DFT results

DFT-PBEsol run on BaAg₂S₂ in I4/mmm, #139 (remark: doubtful) finished: direction-averaged hole mass m_h (harmonic mean) = 0.845 m0
DFT (LDA) run on ilmenite CdTiO3 in R-3 (remark: doubtful) finished: direction-averaged hole mass m_h (harmonic mean) = 1.364 m0
MS2 run on cristobalite-type BAsO4 in I-4, at 3 GPa (remark: doubtful) finished: direction-averaged hole mass m_h (harmonic mean) = 2.349 m0
PBE+D3(BJ) run on MgGeO3 in R-3c (remark: doubtful) finished: direction-averaged hole mass m_h (harmonic mean) = 0.866 m0
DFT (LDA) run on K2PdBr4 in P4/mmm (remark: doubtful) finished: direction-averaged hole mass m_h (harmonic mean) = 2.571 m0
DFT-PBE run on rhombohedral Al4C3 in R-3m finished: direction-averaged hole mass m_h (harmonic mean) = 0.712 m0
DFT-PBEsol run on vacancy-ordered double perovskite Rb2ZrCl6 in Fm-3m (remark: doubtful) finished: direction-averaged hole mass m_h (harmonic mean) = 1.564 m0
DFT (r2SCAN) run on beta-cristobalite SiO₂ in I-42d, #122, uniaxial strain ∥ [001]: -2% finished: direction-averaged hole mass m_h (harmonic mean) = 3.144 m0
DFT (r2SCAN) run on GaAlP₂ in R3m, #160 finished: direction-averaged hole mass m_h (harmonic mean) = 0.283 m0
DFT (LDA) run on MgHgS₂ in P-4m2, #115 finished: direction-averaged hole mass m_h (harmonic mean) = 0.338 m0, isotropic shear modulus μ (Hill approximation) = 16.91 GPa, polycrystalline Young's modulus (Hill) = 46.60 GPa, single-crystal elastic constant C11 = 95.78 GPa, single-crystal elastic constant C12 = 43.74 GPa
GLLB-SC run on rock-salt CaO in Fm-3m, #225, uniaxial strain ∥ [111]: +1.6% finished: direction-averaged hole mass m_h (harmonic mean) = 0.959 m0
DFT-PBE run on YGaN2 in P-4m2 finished: direction-averaged hole mass m_h (harmonic mean) = 1.457 m0, isotropic shear modulus μ (Hill approximation) = 35.26 GPa, polycrystalline Young's modulus (Hill) = 96.72 GPa, single-crystal elastic constant C11 = 210.0 GPa, single-crystal elastic constant C12 = 60.18 GPa
DFT (r2SCAN) run on calcite CaCO3 in R-3c, at 5 GPa finished: direction-averaged hole mass m_h (harmonic mean) = 2.522 m0
mBJ run on ScAlN₂ in P4/mmm, #123, uniaxial strain ∥ [110]: +2.4% finished: direction-averaged hole mass m_h (harmonic mean) = 0.393 m0
DFT-PBEsol run on ScAgSe₂ in P-3m1, #164, (0001)-plane biaxial strain: +1.5% finished: direction-averaged hole mass m_h (harmonic mean) = 0.235 m0, strain energy = 3.304 meV per atom, average in-plane normal stress (+ tensile, − compressive) = 1.711 GPa
DFT-PBEsol run on B₂NP in P3m1, #156, +1.5% (0001) biaxial strain, out-of-plane dimension fixed finished: direction-averaged hole mass m_h (harmonic mean) = 0.328 m0, strain energy = 6.424 meV per atom, average in-plane normal stress (+ tensile, − compressive) = 7.885 GPa
DFT-PBEsol run on hexagonal Na3Sb in P63/mmc finished: direction-averaged hole mass m_h (harmonic mean) = 0.180 m0, isotropic shear modulus μ (Hill approximation) = 12.72 GPa, polycrystalline Young's modulus (Hill) = 31.61 GPa, single-crystal elastic constant C11 = 43.29 GPa, single-crystal elastic constant C12 = 15.55 GPa
DFT (r2SCAN) run on MgZnO₂ in P4/mmm, #123, [001]–[100] shear strain: +1.5% (remark: doubtful) finished: direction-averaged hole mass m_h (harmonic mean) = 0.765 m0
DFT (r2SCAN) run on gamma-CuBr in F-43m, #216 finished: direction-averaged hole mass m_h (harmonic mean) = 0.637 m0 [experiment: hole mass = 1.4 m_e]
DFT-PBEsol run on tetragonal rutile SnO₂, under 1.5 GPa finished: direction-averaged hole mass m_h (harmonic mean) = 1.408 m0, isotropic shear modulus μ (Hill approximation) = 86.98 GPa, polycrystalline Young's modulus (Hill) = 227.6 GPa, single-crystal elastic constant C11 = 233.5 GPa, single-crystal elastic constant C12 = 172.2 GPa [experiment: SnO2 (P42/mnm) at ambient pressure: Young's modulus = 262 GPa (single crystal, Voigt-Reuss-Hill average of ultrasonic elastic constants), C11 = 261.7 GPa (single crystal); SnO2 (cassiterite (rutile structure), P42/mnm) at ambient pressure: C12 = 177.2 GPa (298 K); SnO2 (rutile, P42/mnm) at ambient pressure: shear modulus = 101.67 GPa (298 K, Hill average from single-crystal constants, ultrasonic pulse)]
SCAN run on α-CsHF₂ finished: direction-averaged hole mass m_h (harmonic mean) = 2.609 m0
mBJ run on w-BN in P63mc, -1.6% biaxial strain in the (11-20) plane finished: direction-averaged hole mass m_h (harmonic mean) = 0.711 m0
DFT (LDA) run on Ge₂STe in R3m, #160, +1% (0001) biaxial strain, out-of-plane dimension fixed finished: direction-averaged hole mass m_h (harmonic mean) = 0.249 m0
DFT-PBEsol run on zinc-blende CdTe in F-43m, -1.5% biaxial strain in the (110) plane, other dimensions held finished: direction-averaged hole mass m_h (harmonic mean) = 0.143 m0, strain energy = 4.847 meV per atom, average in-plane normal stress (+ tensile, − compressive) = -1.484 GPa [experiment: unstrained CdTe (F-43m): hole mass = 0.72 m_e]